Calculated properties

Y2GeMoS8 (I-4m2) by DFT (PBEsol) => volume 24.2 Å³ per atom
c-BP by SevenNet-l3i5 (machine-learned potential) => volume 11.7 Å³ per atom [observed: volume 11.77 Å³/atom (diffraction)]